Crystal  Symmetry  Functional  Formation energy [eV atom⁻¹]  experiment
PbF3  R-3m, #166  r2SCAN+rVV10  -2.30  -
Sr3Al2Si3  P-62m, #189  DFT-r2SCAN  -0.39  -
LiSr2Si3  Fmmm, #69  DFT-PBE  -0.45  -
TiFe2Co4Si  R-3m, #166  DFT-r2SCAN  -0.35  -
Zr7Rh3  P63mc  DFT-r2SCAN  -0.53  -
KMnVO4  R3c, #161  r2SCAN+U  -2.32  -
Na2CdSe2  Cc, #9  DFT-r2SCAN  -1.07  -
CsPO3  P21/c  r2SCAN+rVV10  -2.50  formation enthalpy -1241 kJ/mol (298.15 K, National Bureau of Standards evaluation)
Rb2CuVS4  C2, #5  r2SCAN+rVV10  -1.16  -
WMoRe2B2  Fmm2  DFT-r2SCAN  -0.28  -
MnFe2As3  Cmc21, #36  DFT-r2SCAN  -0.17  -
CrTiVO6  P42nm, #102  DFT-PBE  -2.42  -
silver tantalate (AgTaO3)  R-3, #148  DFT-r2SCAN  -2.21  -
EuTcH8  P4/nnc, #126  DFT-r2SCAN  -0.19  -
lithium manganate (LiMn2O4)  Pm, #6  r2SCAN+U  -2.03  LiMn2O4 (Fd-3m): formation enthalpy -1381 kJ/mol (298 K)
disodium trisilicate (Na2Si3O7)  C2/c, #15  DFT-r2SCAN  -2.74  -
LiRuWO6  R3, #146  DFT-r2SCAN  -1.80  -
BaYCuMnO5  P4/nmm, #129  DFT-r2SCAN  -2.53  -
Nb2I5Br3  P1, #1  r2SCAN+rVV10  -0.75  -
Cs5GdS4  I222, #23  DFT-PBE  -1.33  -
RbK3Cl5  C2/m, #12  r2SCAN+rVV10  -2.02  -
Fe2OCl4  C2/c, #15  r2SCAN+U+rVV10  -1.11  -
potassium tellurate(IV) (K2TeO3)  P-3, #147  r2SCAN+rVV10  -1.67  -
VMnB8  P2/m  DFT-r2SCAN  -0.29  -
1T-vanadium(IV) telluride  -  DFT-PBEsol  -0.31  -
Lu2O(OH)4  P21, #4  r2SCAN+D4  -2.36  -
Ni3V2S6  R-3, #148  DFT-r2SCAN  -0.81  -
IrPb2  I4/mmm, #139  DFT-PBE  0.24  -
Sc3Ni2Te2  P-3m1, #164  DFT-r2SCAN  -0.91  -
niobium subnitride (Nb2N)  P-3m1, #164  r2SCAN+rVV10  -0.97  Nb2N (β, hexagonal, L'3 type, P63/mmc): formation enthalpy -0.883 eV/atom (298 K)
Zn2SnGeN4  Pmn21  DFT-r2SCAN  -0.20  -
AgPa(BO3)2  R-3, #148  DFT-r2SCAN  -2.62  -